First-principles data

[EAM (force field)] γ-AlTi: V/N = 17.4 Å³/atom
[mBEEF] Ir3Nb2 (Immm, #71): V/N = 15.1 Å³/atom
[r²SCAN] AlIn2P2As (Cm, #8): ρ_calc = 4.405 g/cm3, nearest-neighbor distance averaged over all atoms = 2.465 Å, unit cell dimension a = 21.39 Å, b-axis lattice constant = 4.122 Å, c-axis lattice parameter = 7.137 Å, conventional unit cell angle β = 109.4 °
[DFT-LDA] BVO4 (I4_1/amd, #141): calculated lowest direct bandgap = 1.275 eV
[GGA-PBEsol] ordered W0.5Mo0.5Si (P2_1/m, #11): electronic density of states near the Fermi level (within about 0.2 eV) = 0.146 states/eV per atom, polycrystalline shear modulus in the Voigt-Reuss-Hill approximation = 135.4 GPa, isotropic Young's modulus in the Voigt–Reuss–Hill (VRH) scheme = 342.1 GPa, Poisson's ratio (Hill) = 0.264, longitudinal acoustic velocity (polycrystalline average) = 6.486 km/s, polycrystalline shear wave velocity = 3.675 km/s
[DFT-LDA] BiCd4Na2K2As3 (I4mm, #107) (remark: doubtful: it includes the strain energy of another functional's geometry): enthalpy of formation = -0.33 eV per atom
[GGA-PBEsol] TeO2 (C2, #5), +3% biaxial strain in the (100) plane (remark: doubtful: it relaxed to a cell whose proportions differ from the given one's by over 8%; without LO-TO splitting): highest-frequency Γ mode without LO–TO splitting = 705 cm-1 [measured: unstrained TeO2 (alpha-TeO2 tetragonal, P41212): highest zone-centre phonon = 784 cm⁻¹ (single crystal, polarized Raman)]
[GGA-PBEsol] Al3GaBSb5 (R3m, #160): calculated energy band gap = 0.00 eV
[PET-OMAD-S (machine-learned potential)] PbGeSi4 (Imm2): incompressibility = 67 GPa
[MS2] AgSr4 (Pm-3m, #221): enthalpy of formation = -0.05 eV per atom
[r²SCAN] SnGeSi (P-1, #2): V/N = 25.5 Å³/atom
[GGA-PBEsol] In2MgSiN4 (I-42m, #121): V/N = 12.9 Å³/atom
[HSE] CoPd5 (P-62m), +0.75% biaxial strain in the (10-10) plane (remark: doubtful: the cells may be in different spin or electronic states, so their differences needn't come from the stated change): V/N = 14.9 Å³/atom
[RPA@r2SCAN] CaTe (Pm-3m, #221), at 1.5 GPa: enthalpy per atom referenced to the NiAs-type polymorph = 294.2 meV atom⁻¹
[HSE] Ga2Al3As5 (Cm), -1.6% uniaxial strain along [100]: unit cell dimension a = 13.11 Å, b-axis lattice constant = 4.027 Å, c-axis lattice parameter = 9.831 Å, ρ_calc = 4.347 g/cm3, nearest-neighbor distance averaged over all atoms = 2.442 Å, minimum first-shell distance around Al = 2.440 Å
[GGA-PBEsol] WAs2 (P6422): ρ_calc = 11.60 g/cm3, nearest-neighbor distance averaged over all atoms = 2.691 Å, unit cell dimension a = 4.685 Å, c-axis lattice parameter = 7.537 Å, avg. NN distance at the W site (10 neighbors) = 2.763 Å
[optB88-vdW] BaPtPb3 (I4mm): polycrystalline shear modulus in the Voigt-Reuss-Hill approximation = 9.81 GPa, isotropic Young's modulus in the Voigt–Reuss–Hill (VRH) scheme = 27.45 GPa, elastic constant C11 = 57.82 GPa, elastic constant C12 = 39.38 GPa, elastic constant C13 = 37.93 GPa, elastic constant C33 = 59.39 GPa
[rVV10] TiMo3Se2Te6 (P3m1), +2% uniaxial strain along [1-100]: frequency of the lowest Γ-point optical mode (negative values denote imaginary frequencies) = 12.90 cm-1
[GGA-PBEsol] Au2GeO3 (Cc, #9) (remark: doubtful): m_h* (harmonic average over directions) = 1.498 m₀
[GGA-PBEsol] PdPtSr4 (C2/m, #12): electronic density of states near the Fermi level (within about 0.2 eV) = 0.348 states/eV per atom, polycrystalline shear modulus in the Voigt-Reuss-Hill approximation = 7.43 GPa, isotropic Young's modulus in the Voigt–Reuss–Hill (VRH) scheme = 19.67 GPa, Poisson's ratio (Hill) = 0.324, longitudinal acoustic velocity (polycrystalline average) = 2.435 km/s, polycrystalline shear wave velocity = 1.244 km/s
[HSE] IrPtO4 (Cmmm) (remark: doubtful: the cells may be in different spin or electronic states, so their differences needn't come from the stated change): calculated energy band gap = 0.00 eV
[r²SCAN] CuIrZr (Cmcm, #63), at 10 GPa (remark: without LO-TO splitting): highest-frequency Γ mode without LO–TO splitting = 252 cm-1
[GGA-PBEsol] Zn2KBS3Cl2 (R32, #155): frequency of the lowest Γ-point optical mode (negative values denote imaginary frequencies) = -38.07 cm-1, mean high-frequency relative permittivity = 3.966, n_avg (long-wavelength limit, mean over directions) = 1.991, birefringence (n_e − n_o) = -0.285
[r2SCAN+SOC] BeCdGe2Bi4 (I-4, #82): V/N = 31.7 Å³/atom